{"compound": "AgAl3Sb2Te2", "space_group": "P-4m2", "method": "r2SCAN+rVV10", "calculated least direct gap [eV]": 1.26}
{"compound": "Mn4FeCr7N12", "space_group": "P4mm", "system": "neutral Va_N", "method": "r2SCAN meta-GGA", "change of the net moment by a vacancy [μB]": 0.45}
{"compound": "Si3C5", "space_group": "I-42m", "method": "r2SCAN meta-GGA", "shear modulus [GPa]": 236, "Young's modulus [GPa]": 543}
{"compound": "Na3SrNb4O12", "space_group": "Im-3", "method": "r2SCAN meta-GGA", "volume [Å³/atom]": 12.1}
{"compound": "CaRu2B2(111) slab", "space_group": "Fddd", "method": "r2SCAN meta-GGA", "work function [eV]": 3.08}
{"compound": "K2HfO2(O2)", "space_group": "C2/c", "method": "r2SCAN meta-GGA", "bulk modulus [GPa]": 42}
{"compound": "Y4PoTe5", "space_group": "Fdd2", "method": "r2SCAN+rVV10", "volume [Å³/atom]": 35.0}
{"compound": "TaNi", "space_group": "Pmma", "method": "r2SCAN meta-GGA", "mean energy of a set of vacancies [eV]": 1.64}
{"compound": "Fe2AlGeSi", "space_group": "Pmma", "method": "r2SCAN meta-GGA", "largest atomic moment [μB]": 0.90, "magnetisation [T]": 0.00, "size of the spin polarisation at Fermi level [%]": 0.00, "lead of parallel spins over the best other order [meV per magnetic atom]": -7}
{"compound": "Ti6ON(10-10) slab", "space_group": "P-31c", "method": "r2SCAN meta-GGA", "surface energy [J/m2]": 2.15}
{"compound": "RbLiNd2Mo4O16", "space_group": "C2/c", "method": "r2SCAN meta-GGA", "volume [Å³/atom]": 14.1, "experiment": "volume 14.05 Å³/atom (diffraction)"}
{"compound": "neptunium sesquitelluride", "space_group": "R-3m", "method": "r2SCAN+rVV10", "bulk modulus [GPa]": 25}
{"compound": "MnHfO3", "space_group": "R-3", "system": "neutral Va_O", "method": "r2SCAN+U", "change of the net moment by a vacancy [μB]": 0.00}
{"compound": "Li3InV2O8", "space_group": "P1", "system": "neutral Va_O, O-rich conditions", "method": "r2SCAN meta-GGA", "defect formation energy [eV]": 3.41}
{"compound": "ScRhTe", "space_group": "F-43m", "method": "r2SCAN+rVV10", "density [g/cm³]": 7.48, "energy above competing phases [meV/atom]": -80, "cohesive energy [eV/atom]": 5.38}
{"compound": "ScZrCoNi2ZnSb3", "space_group": "P3m1", "method": "r2SCAN+rVV10", "net moment [μB/atom]": 0.00}
{"compound": "manganese telluride", "space_group": "F-43m", "method": "r2SCAN+rVV10", "bulk modulus [GPa]": 42, "experiment": "MnTe (F-43m): bulk modulus 37 GPa (film, from Brillouin-scattering elastic constants)"}
{"compound": "InAsSe3", "space_group": "Cmc21", "system": "(010) surface", "method": "HSE06, as a correction to r2SCAN+rVV10", "ionisation energy by HSE06 [eV]": 5.64, "electron affinity by HSE06 at the most stable face [eV]": 4.50}
{"compound": "beta-lutetium pyrosilicate", "method": "HSE06 hybrid DFT", "calculated least direct gap [eV]": 6.49, "experiment": "optical gap 7.15 eV (10 K, exciton peak in synchrotron VUV luminescence excitation)"}
{"compound": "CsCuMoS4", "space_group": "I-4", "method": "HSE06 hybrid DFT", "calculated least direct gap [eV]": 2.56, "calculated band gap with spin-orbit coupling [eV]": 2.16}
{"compound": "CaCeV2O8", "space_group": "I-4m2", "method": "HSE06 hybrid DFT", "calculated least direct gap [eV]": 3.35, "density [g/cm³]": 4.18, "energy above competing phases [meV/atom]": -37}
{"compound": "Hf2TaO2N(120) slab", "space_group": "Amm2", "method": "r2SCAN meta-GGA", "work function [eV]": 3.33}
{"compound": "Ba8AgBi8Cl39", "space_group": "P2", "method": "HSEsol", "calculated least direct gap [eV]": 0.92, "density [g/cm³]": 3.89}
{"compound": "ordered WTe1.5Se0.5", "space_group": "P6_3/mmc", "method": "r2SCAN+rVV10", "shear modulus [GPa]": 32, "Young's modulus [GPa]": 76}
{"compound": "La4Y2O9", "space_group": "P2_1/c", "method": "r2SCAN meta-GGA", "net moment [μB/atom]": 0.00}
{"compound": "CsBOTe", "space_group": "R-3c", "method": "HSE06 hybrid DFT", "calculated least direct gap [eV]": 3.62, "calculated band gap with spin-orbit coupling [eV]": 3.56}
{"compound": "Sr2V2AsO3", "space_group": "P4/nmm", "method": "r2SCAN meta-GGA", "net moment [μB/atom]": 0.00}
{"compound": "Ca2Sc2O5", "space_group": "P-3m1", "method": "r2SCAN+rVV10", "bulk modulus [GPa]": 107}
{"compound": "Cs3RbLi3Te3", "space_group": "P4/nmm", "method": "r2SCAN+rVV10", "volume [Å³/atom]": 39.9}
{"compound": "ZnIn2SiP4(102) slab", "space_group": "I-42m", "system": "slab: large", "method": "the study of adsorption in HSE06+D4 (starting from r2SCAN+rVV10's structures)", "adsorption energy of H by HSE06+D4 [eV]": -0.22}
{"compound": "CdBe4Te5", "space_group": "P-4m2", "method": "r2SCAN+rVV10", "shear modulus [GPa]": 31, "Young's modulus [GPa]": 78}
{"compound": "Cs2Y2Ti3O10", "space_group": "P-1", "method": "r2SCAN+U+rVV10", "shear modulus [GPa]": 47, "Young's modulus [GPa]": 116}